DFT results

According to SevenNet-l3i5 (machine-learned potential), SC16 gallium arsenide ([001] axis strained by +3%, remaining dimensions unchanged) has a lowest Γ-point phonon frequency excluding acoustic modes (imaginary reported as negative) of 57.63 cm-1.
At the DFT (r2SCAN) level, La3P2Te (Immm) shows a lowest Γ-point phonon frequency excluding acoustic modes (imaginary reported as negative) of 71.43 cm-1.
In experiments on unstrained SnO2 (P42/mnm), the volume is 11.91 Å³/atom (diffraction). According to optB88-vdW, rutile SnO2 (P42/mnm) (+1.2% uniaxial strain along [100]) has a cell volume per atom of 13 Å³ per atom.
According to r²SCAN0, AsGa6P2Sb3 (P3m1) has a computed E_g of 0.8 eV.
At the optB86b-vdW level, Fe2Ga2Si (C2/m) shows a density of states within about 0.4 eV of the Fermi energy of 0.971 states/eV per atom.
At the DFT (r2SCAN) level, CsFH2Na2 (Immm) shows a ⟨ε_∞⟩ of 2.610 and a directionally averaged long-wavelength refractive index of 1.616.
According to DFT-PBEsol, GeHf (Fm-3m) has an elastic tensor component C44 of 24.87 GPa, a polycrystalline Poisson's ratio ν (Hill average) of 0.318, an isotropic aggregate V_P of 4.267 km s⁻¹, an aggregate shear-wave velocity V_S of 2.203 km s⁻¹ and a Debye temperature from elastic constants of 273.8 K.
At the PET-OMat-S (machine-learned potential) level, ordered In0.5Al0.5N (R-3m) shows a cell volume per atom of 11 Å³ per atom.
According to rev-vdW-DF2, inverse perovskite AlCSc3 has a density of states within about 0.2 eV of the Fermi energy of 0.205 states/eV per atom.
According to DFT (r2SCAN), Mo3SSe3Te2 (P3m1) has a density of states within about 0.2 eV of the Fermi energy of 0.308 states/eV per atom.
At the DFT-PBEsol level, thorium nitride fluoride (ThNF) (R-3m) (remark: without LO-TO splitting) shows a highest phonon wavenumber at q = 0 (without LO–TO splitting) of 561 cm-1.
At the MACE-MPA-0 (machine-learned potential) level, TiAgCo4 (F-43m) shows a B_0 of 176 GPa.
Experimentally, GeSe2 (P21/c) has a band gap of 2.5 eV (crystalline). At the hybrid DFT (HSE06) level, germanium diselenide (GeSe2) (P4_12_12) shows a computed minimum direct band gap of 2.475 eV.
At the hybrid DFT (HSE06) level, GeMo2 (I4/mmm) shows an enthalpy of formation of 0.0 eV/atom.
At the rVV10 level, LaZnAl (Imm2) shows a density of states within about 0.4 eV of the Fermi energy of 0.632 states/eV per atom.
At the DFT-PBEsol level, Cu2HgPbSSe3 (Cm) (fixed Cu2HgGeSSe3 cell) (remark: without LO-TO splitting) shows a highest phonon wavenumber at q = 0 (without LO–TO splitting) of 346 cm-1.
According to PBEsol+D3(BJ), Br3HgLi (C2/m) ((001)-plane biaxial strain: +1%, cell clamped out of plane) has a strain-induced change in total energy of 0.685 meV atom⁻¹ and a mean in-plane stress σ_∥ (positive = tensile) of 0.407 GPa.
According to PET-MAD-S 1.6+D3(BJ) (machine-learned potential), NaCl-type cadmium sulfide ([110] axis strained by +1%, remaining dimensions unchanged) has a strain-induced change in total energy of 0.783 meV atom⁻¹ and a σ_uniaxial (tensile > 0) of 1.275 GPa.
According to hybrid DFT (HSE06), Fe2LaO6Sr (Fm-3m) has a cell volume per atom of 12 Å³ per atom.
At the DFT-PBEsol level, O3PbW (Pm-3m) shows a polycrystalline Poisson's ratio ν (Hill average) of 0.412, an isotropic aggregate V_P of 4.879 km s⁻¹, an aggregate shear-wave velocity V_S of 1.884 km s⁻¹ and a Debye temperature from elastic constants of 273.0 K.
According to DFT (LDA), Ga5HfZr2 (I4mm) has a computed E_g of 0.0 eV.
At the DFT (r2SCAN) level, ordered ScAl0.25Ga0.75 (Cm) (under 10 GPa pressure) shows a longest Al bond length in the first coordination shell of 2.971 angstrom and a volume change of -10.11 %.
According to r²SCANh, KLiNaTe4V (I-4) has a cell volume per atom of 34 Å³ per atom.
At the HISS level, RhPt2Zn3 (P4/mmm) shows a density of states within about 0.2 eV of the Fermi energy of 0.138 states/eV per atom.